Q: What does PBEsol give for trigonal In5BN6 (#156)?
A: The atomic volume is 14 Å³ per atom.

Task: estimate the SevenNet-0 (machine-learned potential) result for orthorhombic TiNiGe2 (#31) (-1.5% [100] uniaxial strain) (remark: doubtful: it relaxed to a cell whose proportions differ from the given one's by over 8%).
Answer: atomic volume 15 Å³ per atom

Q: What does LDA give for trigonal carborundum (SiC) (#156)?
A: The atomic volume is 11 Å³ per atom.
As measured, SiC (R3m) has a volume of 10.34 Å³/atom (diffraction).

Q: What does PBEsol give for spinel cadmium dichromium tetraoxide (#227)?
A: The atomic volume is 11 Å³ per atom.
When it is measured, the volume is 11.34 Å³/atom (diffraction).

Task: estimate the PBE result for PtNi3Ge2Si2 (Pm) (-0.75% biaxial strain in the (001) plane).
Answer: atomic volume 14 Å³ per atom

Q: What does MACE-MPA-0 (machine-learned potential) give for orthorhombic CuInPI (#24)?
A: The atomic volume is 28 Å³ per atom.

Q: What does MACE-MPA-0+D3(BJ) (machine-learned potential) give for trigonal WMoSe2Te2 (#156) (at 1 GPa)?
A: The atomic volume is 22 Å³ per atom.

Q: What does SCAN give for trigonal Sn7Si (#156) (biaxial ε∥ = -1.5%, (0001) plane)?
A: The atomic volume is 32 Å³ per atom.

Task: estimate the MACE-MPA-0 (machine-learned potential) result for trigonal NiCo2Si6 (#164).
Answer: atomic volume 13 Å³ per atom

Q: What does PBE give for Au2Se3 (Fdd2)?
A: The atomic volume is 25 Å³ per atom.

Task: estimate the PET-OMat-S+D3(BJ) (machine-learned potential) result for Zn5SeTe4 (Imm2) (+2.25% biaxial strain in the (001) plane).
Answer: atomic volume 27 Å³ per atom

Q: What does PBEsol give for tetragonal TaNbCN (#123) (biaxial ε∥ = -1.2%, (100) plane)?
A: The atomic volume is 11 Å³ per atom.

Q: What does PBE give for rhombohedral InGaAsSb (#160)?
A: The atomic volume is 30 Å³ per atom.

Q: What does PBE give for InAlPSb (Pmm2)?
A: The atomic volume is 28 Å³ per atom.

Q: What does MACE-MPA-0 (machine-learned potential) give for In4Sb3Bi (Pmm2)?
A: The atomic volume is 37 Å³ per atom.

Q: What does SevenNet-0 (machine-learned potential) give for CaCu5-type LaCo5?
A: The atomic volume is 15 Å³ per atom.
Experimentally, it has a volume of 14.96 Å³/atom (diffraction).

Q: What does PBEsol give for hexagonal InGaAlP3 (#186)?
A: The atomic volume is 22 Å³ per atom.

Task: estimate the MACE-MPA-0 (machine-learned potential) result for tetragonal In3P2As (#119).
Answer: atomic volume 28 Å³ per atom

Task: estimate the PBEsol result for hexagonal Mg2AsTe2 (#194) (at 3 GPa).
Answer: atomic volume 23 Å³ per atom

Q: What does r²SCAN give for LaYPt4Si4 (Cmmm) (+1% uniaxial strain along [100])?
A: The atomic volume is 18 Å³ per atom.

Task: estimate the PET-OMat-S+D3(BJ) (machine-learned potential) result for Mo2Se3Te (P-3m1) (P-3m1 order with 24% unlike pairs).
Answer: atomic volume 21 Å³ per atom

Task: estimate the PBEsol result for orthorhombic Sr2BiTaO6 (#25) (at 6 GPa).
Answer: atomic volume 15 Å³ per atom

Q: What does PBE give for cubic LiTe2O6 (#227)?
A: The atomic volume is 16 Å³ per atom.

Q: What does SevenNet-l3i5 (machine-learned potential) give for rhombohedral Zn2SnGeO6 (#146)?
A: The atomic volume is 11 Å³ per atom.

Q: What does PBE give for orthorhombic Nd5Mn14B10 (#69)?
A: The atomic volume is 12 Å³ per atom.

Task: estimate the LDA result for monoclinic Ta5MoC6 (#12) (at 10 GPa).
Answer: atomic volume 10 Å³ per atom

Q: What does PET-MAD-S 1.6 (machine-learned potential) give for orthorhombic YHf2Zr (#25) (+2.4% [001] uniaxial strain)?
A: The atomic volume is 25 Å³ per atom.

Q: What does PBEsol give for monoclinic OsSbS (#14) (+3% [100] uniaxial strain)?
A: The atomic volume is 19 Å³ per atom.

Q: What does PET-OMAD-S (machine-learned potential) give for tetragonal PbTi2SnS6 (#123)?
A: The atomic volume is 21 Å³ per atom.

Q: What does MACE-MPA-0 (machine-learned potential) give for ScAl3O6 (R3)?
A: The atomic volume is 9 Å³ per atom.

Q: What does PBE give for hexagonal Nb2GeSn (#187)?
A: The atomic volume is 19 Å³ per atom.

Task: estimate the revPBE result for hexagonal Pt2Si3 (#194) (biaxial ε∥ = -0.75%, (0001) plane).
Answer: atomic volume 16 Å³ per atom